formula; space group; system; theory; remark; result; lab value
CuGaI4; I-4; +1.5% biaxial strain in the (001) plane; GLLB-SC; -; electron effective mass 0.81 m_e; -
In8GeSiO16; P-1; at 6 GPa; DFT (PBE); -; calculated band gap 1.30 eV; -
RuPt4; I4/mmm; -0.75% biaxial strain in the (001) plane; DFT (PBE); -; mean in-plane stress, positive in tension -2.766 GPa; -
Ga6AlInP8; Pm; +1.6% uniaxial strain along [010]; GLLB-SC; -; hole mass (harmonic mean over directions) 0.251 m_e; -
NbO4Y; P2/c; started as Pc; DFT (PBEsol); -; formation energy -3.30 eV/atom; -
Ge4Mn3Mo; R3; -; MACE-MPA-0 (machine-learned potential); -; lowest optical phonon at the zone centre (negative if imaginary) 102.2 cm⁻¹; -
NiPtSi4Zr2; Pm; -; PET-OMat-S (machine-learned potential); -; formation energy -0.66 eV/atom; -
O9Pb3SnTi2; Cm; -; PBE+rVV10L; -; hole mass (harmonic mean over directions) 0.586 m_e; -
GaAl2Sb3; P3m1; -; WC; -; volume 28.9 Å³/atom; -
Mg3Mn4O7; Immm; -3.6% biaxial strain in the (100) plane; DFT (PBEsol); -; magnetic moment 1.27 μB/atom; -
MnCuCo2Pt2Ni2; P4/mmm; -; MACE-MPA-0 (machine-learned potential); -; "shear modulus (Hill average) 84.49 GPa; Young's modulus (Hill average) 219.7 GPa; elastic constant C11 261.3 GPa; elastic constant C12 158.4 GPa; elastic constant C13 145.2 GPa; elastic constant C33 232.6 GPa"; -
AlW; P-6m2; -; EAM (force field); doubtful: it relaxed to a cell whose proportions differ from the given one's by over 8%; lowest optical phonon at the zone centre (negative if imaginary) 86.45 cm⁻¹; -
MgO; -; -; DFT (LDA); without LO-TO splitting; highest zone-center phonon 416 cm-1; highest zone-centre phonon 396 cm⁻¹ (rocksalt, single crystal, 300 K, infrared spectroscopic ellipsometry)
Bi2GeTe4; -; atomically thin sheet; optB88-vdW; doubtful; electron affinity 4.98 eV; -
CdIn8Ni; C222; -; DFT (r2SCAN); -; density of states within about 0.2 eV of the Fermi level 0.408 states/eV per atom; -
ordered Sn0.2Si0.8C; R3m; +3% biaxial strain in the (0001) plane; LAK; -; electron effective mass 0.38 m_e; -